Computed values

PBEsol run on lanthanum monosilicide (P21/m) finished: atomic volume = 25 Å³/atom; vs observed: LaSi (Pnma): volume = 25.16 Å³/atom (diffraction)
HSE06 run on Rh3Pd (P4/mmm) (remark: doubtful: it includes the strain energy of another functional's geometry) finished: ΔE_f = 0.1 eV/atom
PBEsol run on Ca2MgCu2 (P-3m1), neutral nitrogen interstitial (N_i), 30 atoms per supercell finished: density of states within about 0.4 eV of the Fermi energy = 0.581 states/eV per atom
HSE06 run on Li8SrCaBi4 (P2/m) finished: calculated E_gap = 0.9 eV
r2SCAN run on Rb2ReBr6 (Fm-3m) (remark: not the ground state) finished: atomic volume = 33 Å³/atom
vdW-DF-C09 run on Rh4NiSi2 (R-3m) (remark: doubtful: it includes the strain energy of another functional's geometry) finished: ΔE_f = -0.6 eV/atom
PBEsol run on Al7P3As4 (R3m), germanium-for-aluminum substitution (GeAl) (site 2 of 7), on 1 of 21 sublattice sites finished: substitutional energy = 1.8 eV
LDA run on NaLiTe (P-62m), Bi substituting for Te (next to 6 Li and 3 Na), 11.1% Bi (remark: doubtful) finished: total magnetic moment per cell = 0.396 μB, maximum local spin moment = 0.174 μB
r2SCAN run on Ag2Te2Se (C2/m), (001) surface, 17.1 Å film (remark: doubtful: it includes the strain energy of another functional's geometry) finished: surface energy per unit area = 0.6 J m-2
HSE06 run on Ru4Ir (10-11) surface (R-3m), 6.9 Å slab finished: calculated E_gap = 0.0 eV
PET-OMat-S (machine-learned potential) run on Co6PdPt3Ni6 (Fmm2) finished: atomic volume = 12 Å³/atom
PET-OMAD-S (machine-learned potential) run on Nb2WSe2Te4 (P3m1), neutral Nb vacancy (site 2 of 2), 36-atom cell, from the pure elements (remark: doubtful: it includes the strain energy of another functional's geometry) finished: formation energy E_f = 2.7 eV
r2SCAN run on Rh3CuAl2 (P4/mmm) finished: lattice parameter along the a axis = 2.967 Å, lattice constant c = 8.877 Å
PBEsol run on Sr5Ga9 (R-3m), potassium-for-strontium substitution (KSr) (16-fold site), on 1 of 10 sublattice sites (remark: doubtful) finished: substitutional energy = 1.3 eV
r2SCAN run on Ba2MgBiO6 (Fm-3m), neutral Ba vacancy, 30-atom cell finished: average outward displacement of the defect's nearest neighbors = 0.074 Å, displacement d_max of the most displaced host atom = 0.112 Å
HISS run on TlNbOF4 (C2), (100) surface, 4.6 Å film finished: EA = 3.6 eV